Computed values

We ran r2SCAN meta-GGA on ordered Ca3Sn0.5Si0.5N [Fm-3m, No. 225] and found that its Poisson's ratio (Hill average) is 0.229, its longitudinal speed of sound in a polycrystal is 6.088 km/s, its transverse speed of sound in a polycrystal is 3.608 km/s and its elastic Debye temperature is 420.7 K.
When CaMgAsI [Pmm2] is calculated with PET-MAD-S 1.6 (machine-learned potential), the volume is 36.3 Å³/atom.
We ran mBJ on ordered PbHf0.5Zr0.5O3 [P4/mmm, No. 123] (pressure: 6 GPa) and found that its calculated band gap is 3.58 eV.
When a sheet of ScInSe2Te is calculated with MS2 (remark: doubtful), the electron affinity is 4.64 eV.
We ran MACE-MPA-0 (machine-learned potential) on NbTa2C3 [P-3m1, No. 164] and found that its bulk modulus is 367 GPa.
When β-TaRu is calculated with r²SCAN+SOC, the volume is 15.7 Å³/atom. In experiments on it, the volume is 16.19 Å³/atom (diffraction).
We ran B3LYP on ordered GeS0.5Te0.5 [Pm, No. 6] and found that its calculated band gap is 1.16 eV.
When ordered Nb0.5Ta0.5 [Pm-3m, No. 221] is calculated with DFT-LDA, the elastic constant C44 is 43.21 GPa, the Poisson's ratio (Hill average) is 0.387, the longitudinal speed of sound in a polycrystal is 4.570 km/s, the transverse speed of sound in a polycrystal is 1.959 km/s and the elastic Debye temperature is 254.5 K. When Nb0.5Ta0.5 (alloy, Im-3m) is measured, the Debye temperature is 260 K (calorimetric, low-temperature specific heat).
We ran WC on KNaTe [Pnma] and found that its volume is 33.3 Å³/atom. In the lab, KNaTe (Pnma) shows a volume of 33.78 Å³/atom (diffraction).
When CuInAsCl [I212121, No. 24] (+2.4% equibiaxial strain in (001)) is calculated with PET-MAD-S 1.6 (machine-learned potential), the volume is 24.7 Å³/atom.
When ordered GeS1.75Se0.25 [R3m, No. 160] is calculated with DFT (PBE), the shear modulus (Hill average) is 30.50 GPa, the Young's modulus (Hill average) is 75.80 GPa, the elastic constant C11 is 94.50 GPa, the elastic constant C12 is 27.91 GPa, the elastic constant C13 is 22.84 GPa and the elastic constant C33 is 106.1 GPa.
We ran r2SCAN meta-GGA on InGaO3 [R-3] (+1.12% shear strain between [1-100] and [11-20]) (remark: doubtful) and found that its hole mass (harmonic mean over directions) is 1.689 m_e.
We ran r2SCAN meta-GGA on MoSeTe [P-3m1, No. 164] ((0001) biaxial strain, ε_∥ = -3.6%, ε_⊥ = 0) and found that its calculated band gap is 0.46 eV.
We ran DFT-LDA on BaFCl [F-43m] and found that its density is 4.212 g/cm³, its mean distance to the nearest neighbour is 2.906 Å, its lattice constant a is 6.712 Å and its mean distance from the Ba site to its 8 nearest neighbours is 2.906 Å. Experimentally, BaFCl (tetragonal, P4/nmm) has a density of 4.51 g/cm³ (291 K).
We ran r2SCAN meta-GGA on NASICON-type RbSn2P3O12 (under uniaxial strain of +1.6% in the [0001] direction) and found that its volume is 13.5 Å³/atom. Measurements on unstrained RbSn2P3O12 (R-3) find a volume of 13.39 Å³/atom (293 K, diffraction).
When InGa2N3 [P3m1, No. 156] is calculated with DFT (PBEsol) (remark: doubtful: the differences between the cells may be largely numerical noise or rounding), the electron effective mass is 0.08 m_e.
We ran WC on FeCdIn8 [C222, No. 21] and found that its density of states within about 0.2 eV of the Fermi level is 0.574 states/eV per atom, its spin polarisation near the Fermi level is -32.38 % and its largest spin moment on one atom is 2.071 μB.
We ran DFT (PBEsol) on hexagonal gadolinium oxide and found that its volume is 13.9 Å³/atom. Experiment gives Gd2O3 (Ia-3) a volume of 15.70 Å³/atom (diffraction).
We ran PW91 on AgAuS [Cmcm, No. 63] (remark: doubtful: it includes the strain energy of another functional's geometry) and found that its formation energy is 0.05 eV/atom.
We ran DFT (PBE) on PbSiGe2 [P-4m2, No. 115] and found that its formation energy is 0.22 eV/atom.
When ordered CuAl0.5Ga0.5O2 [P-3m1, No. 164] is calculated with r2SCAN meta-GGA, the volume is 10.4 Å³/atom.
We ran LAK on ordered LuSc0.5In0.5N2 [I-4m2, No. 119] and found that its volume is 13.1 Å³/atom.
When Ir3Ni3Cd8 [C2/m, No. 12] is calculated with DFT (PBE), the lattice constant a is 9.458 Å, the lattice constant b is 4.341 Å, the lattice constant c is 12.80 Å, the density is 11.01 g/cm³, the mean distance to the nearest neighbour is 2.669 Å and the β of the conventional cell is 108.5 °.
When Mn2Fe3PdNi4 [P4mm] is calculated with r2SCAN meta-GGA, the density of states within about 0.2 eV of the Fermi level is 0.648 states/eV per atom, the spin polarisation near the Fermi level is -56.55 % and the largest spin moment on one atom is 3.829 μB.